First-principles data

beta-Ga2Se3, +0.5% [010] uniaxial strain / HSE06 / unit cell dimension a 6.726 Å / unit-cell edge length b 11.91 Å / unit-cell edge length c 6.691 Å / mass density 4.915 g/cm^3 / mean NN distance 2.386 Å / shortest center-to-vertex distance in the Ga coordination polyhedron 2.337 Å [lab value: Ga2Se3 (Cc): a = 6.661, b = 11.652, c = 6.649 Å (X-ray powder diffraction, on the paper's own axes)]
orthorhombic Zn2Cu4SiGeS4Te4 [Amm2] / r2SCAN / unit cell dimension a 7.889 Å / unit-cell edge length b 8.075 Å / unit-cell edge length c 11.23 Å / mass density 5.221 g/cm^3 / mean NN distance 2.354 Å
trigonal TiZr3As4 [P3m1] / r2SCAN / unit cell dimension a 3.787 Å / unit-cell edge length c 12.68 Å / mass density 6.551 g/cm^3 / mean NN distance 2.658 Å
rhombohedral Ga2Hf5C3 [R-3m], +1.6% isotropic strain within the (10-10) plane / r2SCAN / unit cell dimension a 3.278 Å / unit-cell edge length c 50.43 Å / mass density 11.21 g/cm^3 / mean NN distance 2.395 Å / shortest center-to-vertex distance in the Hf coordination polyhedron 2.220 Å / longest Hf–X distance (X = first-shell neighbor) 2.370 Å
orthorhombic Cu4Au2Pt [Cmmm] / PBEsol (remark: doubtful) / unit cell dimension a 3.473 Å / unit-cell edge length b 20.59 Å
tetragonal Ag2TaHf5 [P-4m2], +1.2% [001] uniaxial strain / r2SCAN / unit cell dimension a 5.419 Å / unit-cell edge length c 5.466 Å / mass density 13.34 g/cm^3 / mean NN distance 2.781 Å / shortest center-to-vertex distance in the Ta coordination polyhedron 2.733 Å / longest Ta–X distance (X = first-shell neighbor) 3.302 Å
hexagonal SnInCa [P63/mmc], pressure: 2 GPa / r2SCAN / unit cell dimension a 5.110 Å / unit-cell edge length c 6.850 Å / mass density 5.865 g/cm^3 / mean NN distance 3.104 Å
orthorhombic PtTi5 [Cmmm], +3% [010] uniaxial strain / r2SCAN / unit cell dimension a 4.364 Å / unit-cell edge length b 14.18 Å / unit-cell edge length c 3.227 Å / mass density 7.226 g/cm^3 / mean NN distance 2.726 Å / shortest center-to-vertex distance in the Ti coordination polyhedron 2.713 Å
tetragonal Nb5Se4 [I4/m] / r2SCAN / unit cell dimension a 9.945 Å / unit-cell edge length c 3.448 Å / mass density 7.600 g/cm^3 / mean NN distance 2.639 Å / shortest center-to-vertex distance in the Nb coordination polyhedron 2.612 Å / longest Nb–X distance (X = first-shell neighbor) 2.885 Å [lab value: a = 9.868, c = 3.447 Å (Ti5Te4 type, single crystal, single-crystal X-ray diffraction)]
β-PbO, -0.8% [001] uniaxial strain / HSE06+D3 / unit cell dimension a 6.056 Å / unit-cell edge length b 5.674 Å / unit-cell edge length c 4.665 Å / mass density 9.248 g/cm^3 / mean NN distance 2.221 Å / shortest center-to-vertex distance in the Pb coordination polyhedron 2.221 Å [lab value: PbO (Pbcm): a = 5.876 Å (diffraction, on the paper's own axes); unstrained PbO (massicot, β, Pbcm): density 9520 kg/m³]
cubic URb2Br6 [Fm-3m] / PBEsol / unit cell dimension a 10.85 Å / mass density 4.622 g/cm^3 / mean NN distance 2.987 Å
tetragonal MoTaN [P4/nmm], pressure: 6 GPa / r2SCAN / unit cell dimension a 3.064 Å / unit-cell edge length c 7.775 Å / mass density 13.23 g/cm^3 / mean NN distance 2.184 Å / shortest center-to-vertex distance in the Mo coordination polyhedron 2.179 Å / longest Mo–X distance (X = first-shell neighbor) 2.179 Å [lab value: MoTaN (Z phase, filled θ-CuTi type, P4/nmm) at ambient pressure: a = 3.081, c = 7.8 Å]
Sc4PSeS2 [P2/m], -1% biaxial strain in the (100) plane / r2SCAN / unit cell dimension a 6.521 Å / unit-cell edge length b 3.704 Å / unit-cell edge length c 6.488 Å / mass density 3.965 g/cm^3 / mean NN distance 2.607 Å / shortest center-to-vertex distance in the Se coordination polyhedron 2.717 Å
monoclinic Bi2AuCuTe6 [Cm], +1.6% [001] uniaxial strain / HSE06 / unit cell dimension a 19.78 Å / unit-cell edge length b 4.501 Å / unit-cell edge length c 7.562 Å / mass density 7.125 g/cm^3 / mean NN distance 2.752 Å / shortest center-to-vertex distance in the Cu coordination polyhedron 2.610 Å
BaRu2Ge2 [Fddd], +1.5% biaxial strain in the (010) plane / r2SCAN / unit cell dimension a 6.575 Å / unit-cell edge length b 10.45 Å / unit-cell edge length c 12.81 Å / mass density 7.316 g/cm^3 / mean NN distance 2.615 Å / shortest center-to-vertex distance in the Ba coordination polyhedron 3.389 Å
tetragonal B4P3As [I-42m], -2% [001] uniaxial strain / PBEsol / unit cell dimension a 4.603 Å / unit-cell edge length c 8.980 Å / mass density 3.684 g/cm^3 / mean NN distance 1.961 Å / shortest center-to-vertex distance in the As coordination polyhedron 2.045 Å / longest As–X distance (X = first-shell neighbor) 2.045 Å
monoclinic AlGa2InAs4 [Pm], +1.5% [100] uniaxial strain / r2SCAN / unit cell dimension a 7.178 Å / unit-cell edge length b 4.071 Å / unit-cell edge length c 7.092 Å / mass density 4.953 g/cm^3 / mean NN distance 2.480 Å / shortest center-to-vertex distance in the Ga coordination polyhedron 2.439 Å
monoclinic GaAlRh2Ir2Ca4 [C2] / PBEsol / unit cell dimension a 9.723 Å / unit-cell edge length b 5.677 Å / unit-cell edge length c 7.915 Å / mass density 7.053 g/cm^3 / mean NN distance 2.686 Å / conventional unit-cell parameter β 114.0 °
orthorhombic PtTaTe5 [Cmcm], +3% isotropic strain within the (010) plane / r²SCAN+D3(BJ) / unit cell dimension a 3.855 Å / unit-cell edge length b 13.24 Å / unit-cell edge length c 15.97 Å / mass density 8.265 g/cm^3 / mean NN distance 2.750 Å / shortest center-to-vertex distance in the Ta coordination polyhedron 2.844 Å
rhombohedral SbBSe [R-3m] / r²SCAN+rVV10 / unit cell dimension a 3.478 Å / unit-cell edge length c 32.74 Å / mass density 6.145 g/cm^3 / mean NN distance 2.472 Å / shortest center-to-vertex distance in the Se coordination polyhedron 2.702 Å / longest Se–X distance (X = first-shell neighbor) 2.702 Å
monoclinic InTlCl6 [C2], -3.6% isotropic strain within the (001) plane / HSE06+D3 / unit cell dimension a 6.318 Å / unit-cell edge length b 10.94 Å / unit-cell edge length c 6.606 Å / mass density 4.075 g/cm^3 / mean NN distance 2.524 Å / shortest center-to-vertex distance in the Cl coordination polyhedron 2.515 Å
orthorhombic Al6Ag2NiMo [Amm2], -3% [100] uniaxial strain / r2SCAN / unit cell dimension a 4.346 Å / unit-cell edge length b 4.427 Å / unit-cell edge length c 15.34 Å / mass density 5.989 g/cm^3 / mean NN distance 2.575 Å / shortest center-to-vertex distance in the Al coordination polyhedron 2.459 Å
tetragonal Nb5Si3 [I4/mcm] / r2SCAN / unit cell dimension a 6.586 Å / unit-cell edge length c 11.88 Å / mass density 7.073 g/cm^3 / mean NN distance 2.565 Å / shortest center-to-vertex distance in the Nb coordination polyhedron 2.588 Å / longest Nb–X distance (X = first-shell neighbor) 3.256 Å [lab value: a = 6.56 Å (α, Cr5B3 type), density 7.104 g/cm³ (α, Cr5B3 type, from lattice parameters)]
CF-type Al2CaO4, +1.5% isotropic strain within the (001) plane / r2SCAN / unit cell dimension a 9.048 Å / unit-cell edge length b 2.911 Å / unit-cell edge length c 10.22 Å / mass density 3.898 g/cm^3 / mean NN distance 1.980 Å / shortest center-to-vertex distance in the O coordination polyhedron 1.879 Å [lab value: Al2CaO4 (Pnma): a = 8.92, b = 2.871, c = 10.316 Å (powder, X-ray diffraction, on the paper's own axes); unstrained Al2CaO4 (orthorhombic): density 2.98 g/cm³ (single crystal)]
TaPd7 [I4/mmm] / r2SCAN / unit cell dimension a 3.956 Å / unit-cell edge length c 15.50 Å / mass density 12.68 g/cm^3 / mean NN distance 2.742 Å / shortest center-to-vertex distance in the Pd coordination polyhedron 2.724 Å / longest Pd–X distance (X = first-shell neighbor) 2.833 Å
tetragonal Ni5Fe4 [I4/m], pressure: 5 GPa / PBEsol / unit cell dimension a 8.580 Å / unit-cell edge length c 2.591 Å / mass density 8.997 g/cm^3 / mean NN distance 2.405 Å / shortest center-to-vertex distance in the Ni coordination polyhedron 2.400 Å / longest Ni–X distance (X = first-shell neighbor) 2.856 Å
hexagonal MnS2 [P63mc], parallel magnetic moments / rev-vdW-DF2 / unit cell dimension a 3.299 Å / unit-cell edge length c 11.07 Å / mass density 3.791 g/cm^3 / mean NN distance 2.322 Å [lab value: MnS2 (hauerite, Pa-3): density 3.46 g/cm³ (from specific gravity)]
triclinic C10H8Br2F2N2Pt [P-1], pressure: 0.5 GPa / r²SCAN+rVV10 / unit cell dimension a 6.613 Å / unit-cell edge length b 7.267 Å / unit-cell edge length c 7.365 Å / mass density 3.151 g/cm^3 / mean NN distance 1.289 Å
monoclinic InTlSe [C2/m], +1% isotropic strain within the (001) plane / r2SCAN / unit cell dimension a 13.31 Å / unit-cell edge length b 4.282 Å / unit-cell edge length c 7.737 Å / mass density 7.192 g/cm^3 / mean NN distance 2.893 Å / shortest center-to-vertex distance in the Tl coordination polyhedron 3.041 Å
La2AsBi [R-3m] / r2SCAN / unit cell dimension a 4.527 Å / unit-cell edge length c 22.40 Å / mass density 7.038 g/cm^3 / mean NN distance 3.173 Å
tetragonal Cu2MgSiS4 [I-42m] / PBEsol / unit cell dimension a 5.376 Å / unit-cell edge length c 10.12 Å / mass density 3.495 g/cm^3 / mean NN distance 2.218 Å [lab value: Cu2MgSiS4 (orthorhombic, Pmn21): density 3.392 g/cm³ (from X-ray cell)]
Fr2PtF5 [P4/mmm] / r2SCAN / unit cell dimension a 6.484 Å / unit-cell edge length c 4.455 Å / mass density 6.527 g/cm^3 / mean NN distance 2.325 Å